Calculated properties

- Ta2O5 (Cmmm): DFT (r2SCAN) (remark: doubtful: it includes the strain energy of another functional's geometry) formation energy -3.10 eV per atom; vs observed: Ta2O5 (phase not stated): formation enthalpy -2090 kJ/mol, or -3.09 eV/atom (298 K)
- WTaS3Te (P3m1): rev-vdW-DF2 formation energy -0.83 eV per atom
- Hf2PbBaO6 (P4/mmm): DFT (PBEsol) formation energy -3.08 eV per atom
- Zr3TaC4 (P-6m2): revPBE (remark: doubtful: it includes the strain energy of another functional's geometry) formation energy -0.62 eV per atom
- InAlAsBi (Pmm2): DFT (PBEsol) formation energy -0.07 eV per atom
- AlPt4Ti (F-43m): DFT (LDA) (remark: doubtful: it includes the strain energy of another functional's geometry) formation energy -0.35 eV per atom
- Pb2SbVO6 (Amm2): DFT (PBE) (remark: doubtful: it includes the strain energy of another functional's geometry) formation energy -1.45 eV per atom
- In3GaNSb3 (Pmm2): DFT (PBEsol) formation energy 0.14 eV per atom
- Sn2CSi (P2_1/m): r2SCAN+rVV10 (remark: doubtful: it includes the strain energy of another functional's geometry) formation energy 0.46 eV per atom
- CuRuCo (P3m1): DFT (PBE) (remark: doubtful: it includes the strain energy of another functional's geometry) formation energy 0.23 eV per atom
- Bi2ZrCu2 (P-3m1): DFT (PBE) (remark: doubtful: it includes the strain energy of another functional's geometry) formation energy -0.07 eV per atom
- YTaO4 (P-4m2): DFT (PBE) (remark: doubtful: it includes the strain energy of another functional's geometry) formation energy -3.09 eV per atom; vs observed: YTaO4 (M' monoclinic, P2/c): formation enthalpy -2067 kJ/mol (powder, 298 K, oxide melt solution calorimetry with literature oxide enthalpies)
- CGeSi6 (P3m1): DFT (PBE) formation energy 0.26 eV per atom
- ScIn3O6 (P-3m1): DFT (PBEsol) (remark: doubtful: it includes the strain energy of another functional's geometry) formation energy -2.04 eV per atom
- NiBaCsO3 (Cmce): PBE+U formation energy -1.82 eV per atom
- GdLuO3 (P3m1): DFT (PBEsol) formation energy -3.65 eV per atom